DFT results

Task: estimate the PBEsol, quasi-harmonic to first order result for scheelite-type barium molybdate (space group I4_1/a).
Answer: average linear thermal expansion coefficient at room temperature (PBEsol) 12.4 ppm/K, average α_L (PBEsol, 300–1000 K) 13.2 ppm/K, average Grüneisen parameter at room temperature (PBEsol) 1.17 and α_V B_T (300 K, PBEsol) 2.29 MPa/K
In the lab, BaMoO4 (I41/a) shows a linear thermal expansion coefficient of 8.53 10⁻⁶/K (powder, 298 to 1273 K, high-temperature X-ray diffraction).